First-principles data

| formula | symmetry | functional | result | observed |
|---|---|---|---|---|
| C13H13Cl4N2OSb | P-1 | r²SCAN+rVV10 | field gradient Vzz (Sb) -13.4 ×10²¹ V/m²; field gradient's asymmetry (Sb) 0.20; quadrupole coupling size (Sb) 176 MHz; highest NQR line (Sb) 52.3 MHz; field gradient Vzz (O) -17.2 ×10²¹ V/m²; field gradient's asymmetry (O) 0.83 | - |
| TiTaNi4 | P4/mmm | r2SCAN | energy of formation -0.35 eV per atom | - |
| BeEu3O5 | Pnma | r2SCAN | states at the Fermi level 1.23 per eV per atom | - |
| TbTl2KBr6 | R3 | r²SCAN+rVV10 | field gradient Vzz (K) 1.10 ×10²¹ V/m²; field gradient's asymmetry (K) 0.00; quadrupole coupling size (K) 1.61 MHz; highest NQR line (K) 0.804 MHz | - |
| SrYbO2H2Cl2 | P3m1 | HSE06 | computed least direct gap 2.30 eV; computed band gap with spin-orbit coupling 1.61 eV; computed least direct gap with spin-orbit coupling 1.69 eV | - |
| Cu2Au3Zn4 | C2/m | r2SCAN | mean interband ε2 from 800 to 2500 nm 34 | - |
| K3La2AcTe6 | C2/m | r²SCAN+rVV10 | hole mass (along a) 0.68 m_e; hole mass (along b) 0.68 m_e; hole mass (normal to the ab plane) 2.3 m_e | - |
| Bi2YLa3 | P-4m2 | r²SCAN+rVV10 | states at the Fermi level per eV per atom of its element (La 5d) 0.92; states at the Fermi level per eV per atom of its element (La 4f) 0.078; states at the Fermi level per eV per atom of its element (Y 4d) 0.90; states at the Fermi level per eV per atom of its element (Bi 6s) 0.009; states at the Fermi level per eV per atom of its element (Bi 6p) 0.13 | - |
| ZnNi2 | C2/m | r2SCAN | plasma frequency 5.24 eV; rms Fermi velocity 4.25 ×10⁵ m/s; resistivity times mean free path 8.56 ×10⁻¹⁶ Ω m²; lowest plasma frequency 4.86 eV; highest plasma frequency 5.46 eV; resistivity times mean free path along best axis 7.19 ×10⁻¹⁶ Ω m² | - |
| C6H6NO6P | P2_1 | r²SCAN+rVV10 | volume 9.7 Å³ per atom | volume 10.17 Å³/atom (100 K, diffraction) |
| Bi2La2O7 | Fd-3m | r2SCAN | interband ε2 (0.5 eV) 1.9; interband ε2 (0.75 eV) 0.32; interband ε2 (1 eV) 0.03; interband ε2 (1.25 eV) 0.00; interband ε2 (1.5 eV) 0.00; interband ε2 (2 eV) 0.00 | - |
| MoLa2O6 | P2_1/c | r2SCAN | bulk over shear modulus 2.11; longitudinal sound speed 4.66 km/s; transverse sound speed 2.51 km/s; mean sound speed 2.80 km/s; Debye temperature 338 K; minimum lattice thermal conductivity 0.89 W/(m K) | - |
| Cs2VH4F10 | P21/c | r²SCAN+U | volume 14.8 Å³ per atom | - |
| Zn2La4N | C2/m | r2SCAN | width of hyperbolic range 0.00 eV; mean interband ε2 from 800 to 2500 nm 40 | - |
| Hf3O3N2 | Cm | HSE06 | computed band gap 4.43 eV | - |
| InAu6Hf | C2/m | r2SCAN | mean Bader charge (Hf) 1.95 e; mean Bader charge (Au) -0.47 e; mean Bader charge (In) 0.87 e | - |